| Compound | Space group | Case | Theory | Result | observed |
|---|---|---|---|---|---|
| CaNiIn₂ | Cmcm, orthorhombic | (041) face, spin polarisation off | r2SCAN | surface energy 0.92 J/m2 | - |
| Ti₂SnO₆ | P-31m, trigonal | - | AFQMC on the volume (with the RPA's size correction) | bulk modulus by AFQMC 224.8 GPa; volume by AFQMC 10.66 Å³ per atom; correction by AFQMC to the volume -0.8 % | - |
| CuMn₂O₆ | P-31m, trigonal | - | r²SCAN+U | largest atomic moment 2.52 μB; magnetisation 0.41 T; size of the spin polarisation at Fermi level 100 %; lead of parallel spins over the best other order -67 meV per magnetic atom | - |
| rock-salt NaF | Fm-3m | - | r2SCAN | density 2.88 g/cm³; energy above competing phases -623 meV/atom; cohesive energy 3.93 eV/atom | density 2.802 g/cm³ (NaCl structure), cohesive energy 761 kJ/mol (heats of formation) |
| Ru3Si | P4/mmm | - | r2SCAN | formation energy -0.25 eV/atom | - |
| NaCl-type thallium iodide | - | - | r2SCAN | shear modulus 6 GPa; Young's modulus 17 GPa | - |
| alpha-Ta₃Ge | - | (100) face | r2SCAN | surface energy 2.64 J/m2 | - |
| LiTlCl₄ | C2/m, monoclinic | - | HSE06 | calculated band gap 3.25 eV | - |
| Li₄Fe₃GaO₈ | R-3m, rhombohedral | - | r2SCAN | magnetic moment 0.00 μB/atom | - |
| Y₃Ir₇B₂ | R-3m, rhombohedral | - | r2SCAN | volume 15.7 Å³/atom | - |
| Sc₂ZnN | Cmcm, orthorhombic | - | r2SCAN | magnetic moment 0.00 μB/atom | - |
| YAl₇N₈ | Cm, monoclinic | - | r2SCAN | magnetic moment 0.00 μB/atom | - |
| K₂BeS₂ | Ibam, orthorhombic | - | HSE06 | calculated band gap 4.43 eV | - |
| Ca₃Ga₅ | Cmcm, orthorhombic | - | r2SCAN | density 4.40 g/cm³; energy above competing phases -3 meV/atom; cohesive energy 3.14 eV/atom; states at Fermi level 0.24 per eV per atom | - |
| YNiSi | Pnma, orthorhombic | - | r2SCAN | magnetic moment 0.00 μB/atom | - |
| calcium magnesium silicide | P4/nmm, tetragonal | - | r2SCAN | volume 23.3 Å³/atom | CaMgSi (Pnma): volume 22.68 Å³/atom (100 K, diffraction) |
| Sr₂IrO₅ | Pna2₁, orthorhombic | - | HSE06 | calculated least direct gap 2.13 eV | - |
| CaNi₂Ge₂ | I4/mmm, tetragonal | - | PBEsol | magnetic moment 0.00 μB/atom | - |
| RbBaAg₂Te₄ | I4mm, tetragonal | - | r²SCAN+rVV10 | shear modulus 16 GPa; Young's modulus 41 GPa | - |
| ScTi₂Co₃ | P4/mmm, tetragonal | (213) face | r2SCAN | work function 3.54 eV | - |
| hexagonal dinickel silicide | - | (0001) face, spin polarisation off | r2SCAN | surface energy 1.93 J/m2 | - |
| rock-salt SrO | Fm-3m | - | r2SCAN | volume 17.2 Å³/atom | volume 14.99 Å³/atom (diffraction) |
| YCuAl | P-62m, hexagonal | - | r2SCAN | density 5.22 g/cm³; energy above competing phases -49 meV/atom; cohesive energy 4.36 eV/atom; states at Fermi level 0.60 per eV per atom | - |
| calcium plumbate | Pbam, orthorhombic | - | DD-r²SCANH with spin-orbit coupling | excess of the least direct gap over the band gap by DD-r2SCANH 0.30 eV | - |